Calculated properties

DFT-LDA gives Mg4Bi2N (I4/mmm, no. 139) a DOS near EF (about ±0.2 eV) of 0.350 states/eV per atom. When ZrSe2 (P-3m1) is measured, the ionisation energy is 6.12 eV (single crystal, (001) face, photoemission). TASK predicts that a nanosheet of zirconium diselenide (P6_3mc, no. 186) (1 ML) has an ionisation energy of 6.07 eV. hybrid DFT (HSE06) gives the (100) surface of AlBiO4 (Cmmm) (9.7 Å film) a calculated band gap Eg of 0.00 eV. DFT (r2SCAN) gives a neutral S-on-Se antisite in KBiSSe (R3m) (28-atom cell, from the pure elements) a formation energy E_f of -0.03 eV. DD-r2SCANH gives Sb(Se) (site 3 of 3) in K2TeSe3 (P2_1/c, no. 14) (substituted fraction x = 1/12) (remark: doubtful: the k-mesh, or the interpolation on it, may be too coarse) a calculated energy separation between the highest filled and lowest empty states of 0.488 eV. PBEsol+DMFT gives Rb2Co2NiS4 (Fmmm, no. 69) a maximum PM-phase persistent d-shell moment of 1.077 μB and a largest instantaneous d-shell magnetic moment of 1.533 μB. DFT (r2SCAN) predicts that RbAu3Si (R3m, no. 160) has a compression modulus of 66 GPa. DFT (PBEsol) predicts that Pb substituting for Ga in Co3GaAl3 (R-3m) (1 in 4) has a ΔE_sub of 2.20 eV. In the lab, GeO2 (Pbcn) shows a bulk modulus of 256 GPa (powder, diamond-anvil X-ray diffraction). DFT (PBEsol) predicts that alpha-PbO2-type germanium dioxide has a compression modulus of 240 GPa. DFT (r2SCAN) predicts that the (11-20) surface of V2RhC (P6_3/mmc, no. 194) (5.7 Å thick) has a vacuum work function of 4.19 eV. DFT (r2SCAN) predicts that the (100) surface of KLi2SbSe4 (I-42m) (7.0 Å film) has a calculated direct band gap of 2.042 eV. hybrid DFT (HSE06) predicts that Zr3Pd3GeSi2 (Imm2, no. 44) has a median optical excitation energy of 3.432 eV.